DFT results

Pt
functional: PBE
V/N: 15.6 Å³/atom
experiment: volume 15.09 Å³/atom (diffraction)

Sn3MoO8 (Immm)
functional: PBEsol
V/N: 12.1 Å³/atom